At the r²SCAN level, hexagonal perovskite Ba₅Nb₄O₁₅ shows a mean atomic volume of 14 Å^3/atom. As measured, it has a volume of 14.28 Å³/atom (298 K, diffraction).
At the r²SCAN level, the (010) surface of Ag2InGaTe2Se2 [Pc] shows a γ_surf of 0.3 J m⁻².
At the HSE06 level, CdZnSi₂P₄ [I4̄] shows a formation energy per atom of -0.3 eV atom⁻¹.
According to r²SCAN, a (112̄)-oriented surface of Pb₄Zr₃TiO₁₂ (PZT 75/25) [Cm] has a γ_surf of 1.0 J m⁻².
At the r²SCAN level, intermetallic Nb₃W [Cmme] shows a ρ_calc of 11.03 g/cm³, an E_compound − E_competing phases of 18 meV per atom, an E_coh per atom of 6.83 eV atom⁻¹ and a density of states at the Fermi level of 1.10 per eV per atom.
At the Boltzmann equation in r2SCAN level, the nickel indium chromium sulfide NiInCr₄S₈ [F4̄3m] (remark: without scattering by spins) shows a κL anisotropy (max/min) at 300 K from the r²SCAN phonon BTE of 1.00, a minimum over directions of the lattice thermal conductivity κl at 300 K from r2SCAN Boltzmann transport of 10.96 W/mK and an avg. lattice thermal conductivity (LTC) at 300 K with the r2SCAN meta-GGA of 11.0 W/mK.
According to rev-vdW-DF2, Sr₂Te₅Br₂ [Cmcm] has a mean atomic volume of 32 Å^3/atom.
At the r²SCAN level, the (01-11) surface of Hf2ON2 [P-3c1] shows a γ_surf of 1.9 J m⁻².
According to r2SCAN+rVV10, K2PdH6 [Fm-3m] has a formation energy per atom of -0.3 eV atom⁻¹.
At the r²SCAN level, Gd2RuN3 [Immm] shows a mean atomic volume of 14 Å^3/atom.
At the r2SCAN+rVV10 level, the thallium indium tin telluride Tl₂In₁₀Sn₃Te₁₉ [C2] shows a B0 of 18 GPa.
According to r²SCAN, Mg2Pt3O8 [P63mc] has a B0 of 145 GPa.